Computed values

When an Y_Au^0 center in Y2Rh3Au [R-3m] (24-atom cell) is calculated with v2-sregTM, the density of states within about 0.4 eV of the Fermi level is 0.772 states/eV per atom. We ran r²SCAN on a Pt_Fe center in Be12Fe [I4/mmm] (1 in 4) and found that its density of states within about 0.4 eV of the Fermi level is 0.168 states/eV per atom. We ran r2SCAN+SOC on La6PS5 [C2/m] and found that its density of states within about 0.4 eV of the Fermi level is 0.494 states/eV per atom. We ran HSE06 on Ti3Al [I4/mmm] and found that its density of states within about 0.4 eV of the Fermi level is 0.666 states/eV per atom. When Nb substituting for Sc in Sc4Rh7Ge6 [Im-3m] (1 in 8) is calculated with HSE06, the density of states within about 0.4 eV of the Fermi level is 0.314 states/eV per atom. When a Ni_Ir center in Ir3Sn7 [Im-3m] (1 in 12) is calculated with r²SCAN, the density of states within about 0.4 eV of the Fermi level is 0.295 states/eV per atom. We ran BEEF-vdW on Pd3S8 [R-3] and found that its density of states within about 0.4 eV of the Fermi level is 0.484 states/eV per atom. When CaCo2As2 [Cmme] is calculated with GGA-PBEsol, the density of states within about 0.4 eV of the Fermi level is 0.704 states/eV per atom, the spin polarisation near the Fermi level is 5.81 % and the largest spin moment on one atom is 0.521 μB. In experiments on CaCo2As2 (I4/mmm), the ordered moment is 0.37 μB (for Co, 10 K, saturation magnetisation).